Calculated properties

compound, symmetry, system, experimental value, functional, remark, result
InGaAlAs3, Imm2, "(010) surface, 4.1 Å film", -, DFT-PBEsol, -, mean distance to the nearest neighbour 2.438 Å; distance between the film's outermost nuclei 3.106 Å; shortest distance between two atoms 2.391 Å
Be2Zn, C2/c, -, -, DFT-PBEsol, -, volume 9.9 Å³ per atom
Pd3Ni3GeSi2, P3, "As-for-Si substitution (next to 3 Ni and 6 Pd), 1/6 substitution", -, AM05, doubtful: it includes the strain energy of another functional's geometry, substitution energy 1.07 eV
WTaO4, P-421m, "neutral Ta vacancy, 24-atom cell", -, DFT-PBE, -, density of states within about 0.4 eV of the Fermi level 0.409 states/eV per atom
ordered Ba0.5Sr0.5HfO3, Cmmm, -, -, MACE-MPA-0 (machine-learned potential), -, volume 14.5 Å³ per atom
Hf5ZrN6, P-62m, -, -, DFT-PBE, -, volume 11.8 Å³ per atom
V2CoNiSiGe, I212121, -, -, RPBE, doubtful, density of states within about 0.4 eV of the Fermi level 0.714 states/eV per atom; spin polarisation near the Fermi level 54.79 %
osmium(IV) oxide (OsO2), P42/mnm, "P-for-O substitution, 1/16 substitution", -, DFT-PBEsol, -, lattice constant a 4.596 Å; lattice constant c 3.153 Å; mean distance from the doped site to its 3 nearest neighbours 2.128 Å; change in volume per atom 4.301 %
In3P2As, P3m1, "(11-20) surface plane, 8.3-Å-thick slab", -, PET-OMat-S (machine-learned potential), -, surface energy 0.51 J/m²
caesium hexachloroplumbate(IV) (Cs2PbCl6), I4/mmm, -, Cs2PbCl6 (Fm-3m): volume = 31.57 Å³/atom (diffraction), DFT-PBEsol, -, volume 31.3 Å³ per atom
ordered In0.5Ga0.5N, C2/m, -, -, DFT-PBE, -, lattice constant a 5.492 Å; lattice constant b 3.179 Å; lattice constant c 5.519 Å; density 7.763 g/cm³; mean distance to the nearest neighbour 2.206 Å; mean distance from In to its 6 nearest neighbours 2.322 Å
Janus SnSSe, P3m1, "2D sheet, 1-layer slab", -, DFT (r2SCAN), doubtful, ionization energy 6.31 eV